ordered AlP0.75Sb0.25 (I-42m, No. 121) by DFT-r2SCAN => calculated density 2.983 g/cm³, ⟨d_NN⟩ 2.409 Å, a 5.648 Å, lattice constant c 11.26 Å, average distance from the Al site to its 4 nearest neighbors 2.447 Å
ordered W0.5Mo0.5O2 (Cmmm, No. 65) by DFT-PBEsol => bulk modulus B 299 GPa
ScSbO3 (R3m, No. 160) by DFT-r2SCAN (remark: doubtful) => hole effective mass (harmonic mean over directions) 1.730 m₀
ZrPtPb (F-43m), on the lattice of ZrPtSn by GLLB-SC => calculated bandgap energy 1.06 eV
ZrPtS3Te (P3m1, No. 156), +1% equibiaxial strain in (0001) by HSEsol+SOC => calculated minimum direct band gap 0.977 eV
Ti3In (I4/mmm) by DFT-r2SCAN (remark: without LO-TO splitting) => ω_max(Γ) 270 1/cm
ordered Mg0.75Cd0.25S0.75Se0.25 (Cm, No. 8) by DFT-HSE06 => ΔH_f -1.34 eV/atom
Cs2AuBr (cesium gold bromide) (P4/mmm, No. 123), cell parameters taken from Cs2AuCl by BEEF-vdW => lowest optical-branch frequency at the BZ center (negative for an imaginary mode) 38.58 1/cm
Si3CSn2 (Imm2, No. 44) by DFT-PBEsol => ΔH_f 0.48 eV/atom
YRu2P2 (I4/mmm) by PBEsol+DMFT => maximum long-time d-shell magnetic moment in the paramagnetic phase 0.071 μB, largest instantaneous d-shell magnetic moment 1.441 μB, quasiparticle mass enhancement 1.070
FrPbF3 (francium lead fluoride) (R3c, No. 161) by PET-MAD-S 1.6 (machine-learned potential) (remark: doubtful) => Voigt–Reuss–Hill shear modulus 19.72 GPa, E_Hill 51.90 GPa, elastic stiffness constant C11 71.72 GPa, elastic stiffness constant C12 31.27 GPa, elastic stiffness constant C13 38.29 GPa, elastic stiffness constant C33 64.42 GPa
MoIr3 (P63/mmc), -1.2% biaxial strain in the (11-20) plane by DFT-PBEsol => lowest optical-branch frequency at the BZ center (negative for an imaginary mode) 106.1 1/cm
Ba2MgAs2 (barium magnesium arsenide) (Cmc21, No. 36) by DFT-PBEsol (remark: doubtful) => static k value 17.4
Co-Ir-Zn compound Co2IrZn (P4/mmm, No. 123) by DFT (LDA) => near-Fermi-level density of states (DOS, window half-width ≈ 0.2 eV) 1.734 states/eV per atom, average Fermi velocity 1.922 10⁵ m/s, degree of spin polarisation around E_F -62.69 %, largest local magnetic moment (spin contribution) 1.619 μB
ScIn2AlN4 (Cmmm) by DFT (LDA) => calculated minimum direct band gap 1.245 eV
ordered MgGe0.5Si0.5As2 (I-4, No. 82) by AK13 => mean electronic dielectric constant ε_∞ 7.893, n_avg (long-wavelength limit, mean over directions) 2.809
ZrSi2-type HfGe2, -4.5% equibiaxial strain in (010) by DFT-HSE06 => lowest optical-branch frequency at the BZ center (negative for an imaginary mode) 85.54 1/cm
NaO (sodium oxide) (C2/m, No. 12) by GW (G₀W₀@r²SCAN) => calculated bandgap energy 5.36 eV
RaBaSe2 (radium barium selenide) (R-3m, No. 166) by AK13 => calculated bandgap energy 3.95 eV
D022 NbAl3 (I4/mmm), -1.6% biaxial strain in the (110) plane by r²SCAN+D3(BJ) => V/N 15.1 Å³/atom
trigonal BaSi2, +1.2% [0001] uniaxial strain by PET-OMat-S (machine-learned potential) (remark: without LO-TO splitting) => ω_max(Γ) 393 1/cm [experiment: BaSi2 (orthorhombic, Pnma): highest zone-centre phonon = 486 cm⁻¹ (film, Raman microscopy)]
Ga2GeSe (I-42d, No. 122) by DFT-HSE06 (remark: doubtful) => hole effective mass (harmonic mean over directions) 0.147 m₀
BaSrPtO3 (barium strontium platinum oxide) (C2/m, No. 12) by DD-PBE0+SOC => calculated bandgap energy 2.16 eV
MnHgCl2 (manganese mercury chloride) (C2/m, No. 12), +2.4% equibiaxial strain in (010) by DFT-PBEsol => V/N 26.6 Å³/atom
ordered Cs1.5Rb0.5CuP (Pm, No. 6) by DD-RSH-CAM => calculated minimum direct band gap 2.143 eV
HgP2 (mercury phosphide) (I4122, No. 98) by PET-MAD-S 1.6 (machine-learned potential) => ΔH_f 0.04 eV/atom
Ti5NbCN5 (P3m1, No. 156) by DFT-HSE06 => near-Fermi-level density of states (DOS, window half-width ≈ 0.4 eV) 0.284 states/eV per atom
RbCsCaH4 (rubidium cesium calcium hydride) (I4mm, No. 107) by evGW0@r²SCAN => calculated minimum direct band gap 6.194 eV
Mg2HfS3O (Cm, No. 8) by TM => V/N 20.1 Å³/atom
Sc-Pd-Ag-Zn compound ScPdAgZn (Imm2, No. 44) by DFT-HSE06 => V/N 16.9 Å³/atom
BeAg2IBr3 (Cm, No. 8) by HSE06+BSE => refractive index n at 589 nm with electron-hole interaction 2.093
TaNb2Te6H3 (Cm, No. 8) by rVV10 => V/N 21.2 Å³/atom